Simulation summary

Q: What does DFT-r2SCAN give for Cu$_{3}$Ti$_{3}$O$_{8}$ (space group #166) (remark: the magnetic order is undecided)?
A: The magnetic moment per atom is 0.1 Bohr magnetons per atom.

Task: estimate the DFT-r2SCAN result for Ga5SbAs4 (space group I-4).
Answer: enthalpy of formation -0.4 eV per atom

Q: What does DFT-r2SCAN give for a (310)-oriented Hf$_{2}$Ta$_{4}$Rh$_{5}$Ir$_{2}$Sb$_{7}$ surface (space group #1) (remark: may be polar)?
A: The specific surface energy is 1.8 J m-2.

Q: What does DFT-HSE06 give for RbNbO$_{3}$ (space group #99)?
A: The V/N is 17 Å3/atom.
In experiments on RbNbO3 (P-1), the volume is 17.24 Å³/atom (diffraction).

Q: What does DFT-HSE06 give for ZrSe$_{2}$ (space group #227)?
A: The enthalpy of formation is -1.5 eV per atom.

Task: estimate the r2SCAN+U+rVV10 result for Fe$_{2}$O(NO$_{3}$)$_{4}$ (space group #5).
Answer: G 14 GPa and Young's modulus 37 GPa

Task: estimate the DFT-r2SCAN result for Ba2UO5 (space group Pnma).
Answer: magnetic moment per atom 0.0 Bohr magnetons per atom

Task: estimate the r2SCAN with independent particles and HSE06's gap, where absorption reaches 1 per μm result for LiBaAl$_{3}$N$_{4}$ (space group #84) (gap: HSE06, wavelength: 589, thickness: 500) (remark: by direct transitions alone, 0.25 eV above the indirect gap).
Answer: photon energy at α = 1 × 10⁴ cm⁻¹ 3.72 eV